Computed values

PdAg2Cu3Sn2 (Pm), -2.4% uniaxial strain along [100] / PET-MAD-S 1.6 (machine-learned potential) / volume per atom 16 Å³/atom
Ga2NBr (P-6m2, no. 187) / r2SCAN (remark: doubtful: it includes the strain energy of another functional's geometry) / heat of formation -0.2 eV per atom
ordered In0.5Ga0.5S (P63mc, no. 186) / PBE+D3(BJ) / lowest optical-branch frequency at the BZ center (negative for an imaginary mode) 21.24 1/cm
WC-type tungsten mononitride, uniaxial [1-100] strain of +1.6% / r2SCAN / near-Fermi-level density of states (DOS, window half-width ≈ 0.2 eV) 0.495 states/eV per atom / average Fermi velocity 7.239 10⁵ m/s / strain energy 4.077 meV/atom / σ_uniaxial (tensile > 0) 8.413 GPa
nickeline (nickel arsenide) / PBE / volume per atom 15 Å³/atom [measured: volume 14.07 Å³/atom (diffraction)]
B1 potassium bromide / PBEsol / static ε_r 5 [measured: static permittivity 4.87 (single crystal, 298 K, at 100 kHz)]
rutile TiO2 (P42/mnm) / GW (G0W0@PBE) / theoretical electronic band gap 3.1 eV [measured: band gap 3.0 eV (rutile, bulk)]
Y3GeN3O2 (Fmm2, no. 42) / PBEsol / harmonic mean of the directional hole effective masses 0.940 m₀
Rb4Pd3Ni3S8 (C2), -1% biaxial strain in the (001) plane / r2SCAN+rVV10 / theoretical lowest direct bandgap 1.237 eV
ZrNbRu2Si2 (Pm, no. 6) / r2SCAN / volume per atom 15 Å³/atom
Sn3TiS2Se6 (P-3m1, no. 164) / PET-OMAD-S+D3(BJ) (machine-learned potential) / lowest optical-branch frequency at the BZ center (negative for an imaginary mode) 23.79 1/cm
Li2GaAlO4 (C2/m), -1% biaxial strain in the (001) plane / PBE / volume per atom 9 Å³/atom
YTiO3 (P63/mmc, no. 194) / PW91 / near-Fermi-level density of states (DOS, window half-width ≈ 0.2 eV) 0.528 states/eV per atom
WTiCN (P-3m1), +1.5% biaxial strain in the (0001) plane / SevenNet-l3i5 (machine-learned potential) / volume per atom 10 Å³/atom
K2Zn3P2Br2 (Ima2, no. 46) / PBE / lattice constant a 14.15 Å / unit cell dimension b 11.62 Å / unit-cell parameter c 6.189 Å / mass density 3.237 g/cm^3 / average nearest-neighbor distance ⟨d_NN⟩ 2.614 Å
GeSi11 (C2, no. 5) / Tersoff (force field) / θ_D^el 545.5 K